Calculated properties

compound, symmetry, system, method, remark, result, measured
GeSi3O8, Immm, under +3% shear between [010] and [001], GGA-PBE, -, orientationally averaged effective hole mass (harmonic average) 1.357 m_0; strain-induced change in total energy 2.186 meV per atom; shearing stress (τ) 2.746 GPa, -
AlBiFe2O6 (aluminum bismuth iron oxide), R3, -, r2SCAN0, -, calculated direct band gap 3.937 eV; largest atomic spin magnetic moment 4.207 μ_B, -
beta-NiGa, -, -, PET-OMat-S (machine-learned potential), -, ΔE_f -0.35 eV/atom, "formation enthalpy = -89.7 kJ/mol (give or take 0.02, by high-temperature direct synthesis calorimetry)"
rock salt ScP, -, -, GGA-PBE, -, mean atomic volume 18.8 Å³ per atom, volume = 18.74 Å³/atom (diffraction)
Ru-Rh compound Ru9Rh, P-6m2, biaxially strained by -2.4% in the (0001) plane, GFN1-xTB (tight binding), -, mean atomic volume 13.6 Å³ per atom, -
GaAlAsSb, P3m1, uniaxial strain ε = -0.8% along [0001], PET-OMAD-S (machine-learned potential), without LO-TO splitting, highest phonon wavenumber at q = 0 (without LO–TO splitting) 320 cm^-1, -
HfV2Si3C6, P31m, -, MACE-MPA-0 (machine-learned potential), -, bulk elastic modulus 190 GPa, -
fluorite-type CoSi2, -, -, DFT-LDA, -, mean atomic volume 12.3 Å³ per atom, volume = 12.87 Å³/atom (diffraction)
Zn2As3I, C2/c, uniaxial strain ε = -0.75% along [010], PBE+D2, -, calculated band gap E_g 0.97 eV, -
cubic In2Ge2O7, -, -, r²SCAN, -, orientationally averaged effective hole mass (harmonic average) 1.872 m_0, -
Si3Ge5, P-43m, -, GGA-PBEsol, -, mean atomic volume 22.0 Å³ per atom, -
Pb3SnNb2O9 (lead tin niobium oxide), P4/mmm, in the Pb3SnTi2O9 lattice, vdW-DF2, -, density of states within about 0.4 eV of the Fermi energy 0.271 states/eV per atom, -
Na3HF2, C2/m, uniaxial strain ε = -0.8% along [100], HSE06@PBE, -, calculated direct band gap 5.398 eV, -
InGaSSe, R3m, -1.5% uniaxial strain along [11-20], MACE-MPA-0+D3(BJ) (machine-learned potential), -, mean atomic volume 25.9 Å³ per atom, -
GeSi13, R3m, biaxially strained by +2% in the (0001) plane, PET-OMAD-S (machine-learned potential), -, strain-induced change in total energy 9.218 meV per atom; mean biaxial stress (tension positive) 3.564 GPa, -
SnHfSi2O8, Imm2, -0.8% biaxial strain in the (001) plane, GLLB-SC, -, calculated direct band gap 5.658 eV, -
Ga3AlN4, P3m1, -, GGA-PBE, -, lowest zone-center optical phonon frequency (negative if imaginary) 108.5 cm^-1; mean clamped-ion dielectric constant 5.546; direction-averaged n(0) 2.355; birefringence Δn (n_e − n_o) 0.036, -
K2Zn6O7 (potassium zinc oxide), P4_2/mnm, "under biaxial strain of +1.5% in the (100) plane, other dimensions fixed", HSE, -, calculated band gap E_g 2.45 eV, -
B2 PdTi, Pm-3m, -, WC, -, density of states within about 0.2 eV of the Fermi energy 1.507 states/eV per atom; mean carrier speed at the Fermi energy 3.684 10⁵ m/s, -
WMoS3Se, P3m1, biaxially strained by -1.5% in the (0001) plane, PBE+D3(BJ), -, strain-induced change in total energy 7.443 meV per atom; mean biaxial stress (tension positive) -4.383 GPa, -
orthorhombic LaScO3, Pnma, +1.5% uniaxial strain along [001], HSE, -, calculated band gap E_g 5.81 eV, unstrained LaScO3 (Pnma): band gap = 6.0 eV (onset of optical conductivity)
Ni3SeO6, R3, -, SevenNet-0 (machine-learned potential), not the ground state, bulk elastic modulus 153 GPa, -
In2GaAlO6 (indium gallium aluminum oxide), Cm, under +2.25% shear between [100] and [010], MACE-MPA-0 (machine-learned potential), -, strain-induced change in total energy 1.214 meV per atom; shearing stress (τ) 1.379 GPa, -
W-Ru-Ir-Co compound WRuIrCo, Pmmm, -, optB88-vdW, -, density of states within about 0.2 eV of the Fermi energy 0.537 states/eV per atom; mean carrier speed at the Fermi energy 4.661 10⁵ m/s, -
Ta2O5 (tantalum oxide), Cmcm, -, PBE+D3(BJ), -, density ρ 7.387 g cm⁻³; mean nearest-neighbour (NN) spacing 1.902 Å; lattice constant a 3.829 Å; b 10.08 Å; c lattice constant 10.30 Å; mean distance d_avg of the 5 nearest atoms from the Ta site 1.970 Å, "Ta2O5 (α, tetragonal): density = 8.37 g/cm³"
PtCo3Ge2Si2, Amm2, -, r2SCAN+rVV10, -, net spin moment 0.26 Bohr magnetons per atom, -
wurtzite CdTe, P6_3mc, -, GGA-PBE, -, arithmetic mean of the Voigt and Reuss shear moduli 12.92 GPa; Young's modulus E in the Hill approximation 34.50 GPa; elastic stiffness constant C11 53.10 GPa; elastic stiffness constant C12 28.24 GPa; elastic stiffness constant C13 22.37 GPa, "CdTe (F-43m): shear modulus = 14.2 GPa, Young's modulus = 36.5 GPa (polycrystal, 298 K, hot-pressed Irtran)"
Sr2ZrSnO6, P4/mmm, at 6 GPa, PBE0@PBE, -, calculated direct band gap 5.542 eV, -
Al3PAs2, Imm2, in the Ga3PAs2 lattice, WC, doubtful, electron effective mass m* 0.31 m_0, -
In2GaAs3 (indium gallium arsenide), I-4m2, -, PET-MAD-S 1.6 (machine-learned potential), -, arithmetic mean of the Voigt and Reuss shear moduli 30.05 GPa; Young's modulus E in the Hill approximation 76.77 GPa; elastic stiffness constant C11 101.9 GPa; elastic stiffness constant C12 24.36 GPa; elastic stiffness constant C13 44.46 GPa; elastic stiffness constant C33 86.42 GPa, -
MgSiAs2, R-3m, biaxially strained by +1% in the (0001) plane, GGA-PBE, without LO-TO splitting, highest phonon wavenumber at q = 0 (without LO–TO splitting) 261 cm^-1, -
Ga3As2Sb, P3m1, in the In3As2Sb lattice, PET-OMat-S (machine-learned potential), -, arithmetic mean of the Voigt and Reuss shear moduli 23.29 GPa; Young's modulus E in the Hill approximation 47.63 GPa; elastic stiffness constant C11 48.03 GPa; elastic stiffness constant C12 2.35 GPa; elastic stiffness constant C13 -1.05 GPa; elastic stiffness constant C33 53.15 GPa, -